DFT results

[PET-OMAD-S (machine-learned potential)] RuHf2 in I4/mmm: average volume per atom = 18 A^3/atom
[MACE-MPA-0 (machine-learned potential)] SrNiSn3 in I4mm: average volume per atom = 25 A^3/atom [measured: volume 24.44 Å³/atom (diffraction)]
[GGA-PBEsol] Al4ScAs5 in I-4: average volume per atom = 24 A^3/atom
[GGA-PBEsol] CrGa2N3 in C2/m: average volume per atom = 9 A^3/atom
[HISS] Ni6SiAs in P4/mmm: average volume per atom = 11 A^3/atom
[GGA-PBEsol] HgLi2SiS3Se in Cm: average volume per atom = 21 A^3/atom
[SG4] Nb7Ta2 in C2/m: average volume per atom = 18 A^3/atom
[GGA-PBEsol] GaAl3Ba2O8 in P1: average volume per atom = 15 A^3/atom
[r2SCAN meta-GGA] chalcopyrite copper gallium ditelluride: average volume per atom = 27 A^3/atom
[r2SCAN meta-GGA] PbSrSe2 in P4/mmm: average volume per atom = 30 A^3/atom
[SCAN] AgCs in Pm-3m: average volume per atom = 43 A^3/atom
[GGA-PBEsol] BaSrCa2Sb2O in I4mm, -2.4% biaxial strain in the (001) plane: average volume per atom = 27 A^3/atom
[HSE06 hybrid DFT] ZrV2Mg2 in I4/mmm (remark: not the ground state; doubtful): average volume per atom = 18 A^3/atom
[r2SCAN meta-GGA] L12 Mn3Ge in Pm-3m, biaxial ε_∥ = +2%, (001) plane: average volume per atom = 14 A^3/atom
[r2SCAN meta-GGA] LiAu3Y4 in P4/mmm, biaxial ε_∥ = -2.4%, (001) plane: average volume per atom = 23 A^3/atom
[GGA-PBEsol] Ga3Zn3Pd2AgSr3 in Cm (remark: doubtful: it relaxed to a cell whose proportions differ from the given one's by over 8%): average volume per atom = 23 A^3/atom